Computed values

Formula & Space group & System & Theory & Mean atomic volume [Å3/atom] & measured \\
\hline
GaAuPdSn & P3m1 & - & GGA-PBEsol & 19.2 & - \\
face-centered cubic platinum & - & at 10 GPa & GFN1-xTB (tight binding) & 16.5 & Pt (Fm-3m) at ambient pressure: volume 15.09 Å³/atom (diffraction) \\
Ru$_2$Ti$_3$ & I4/mmm & - & r²SCAN & 14.8 & - \\
antiperovskite Ca$_3$NSb & - & - & LAK & 23.4 & volume 22.87 Å³/atom (diffraction) \\
ordered Ga$_{0.5}$Al$_{0.5}$P & P3m1 & - & r²SCAN & 20.6 & - \\
ordered Ge$_{0.75}$Si$_{0.25}$ & P$\bar{4}$m2 & - & Tersoff (force field) & 21.9 & - \\
hcp hafnium & P6$_3$/mmc & at 4 GPa & r²SCAN & 21.6 & Hf (P63/mmc) at ambient pressure: volume 22.38 Å³/atom (diffraction) \\
ordered Hf$_{0.5}$Ti$_{0.5}$O$_2$ & I4$_1$/amd & - & PET-OMAD-S+D3(BJ) (machine-learned potential) & 11.8 & - \\
matlockite (PbFCl) & P4/nmm & - & PET-OMAD-S (machine-learned potential) & 19.9 & volume 20.31 Å³/atom (diffraction) \\
hawleyite (cadmium sulfide) & - & - & r2SCAN+D3(BJ) & 25.1 & volume 24.81 Å³/atom (diffraction) \\
A15 Ti$_3$Hg & Pm$\bar{3}$n & - & PET-OMAD-S (machine-learned potential) & 16.8 & volume 17.44 Å³/atom (diffraction) \\
Ti$_2$Mo$_2$CN & I$\bar{4}$m2 & - & GGA-PBE & 12.8 & - \\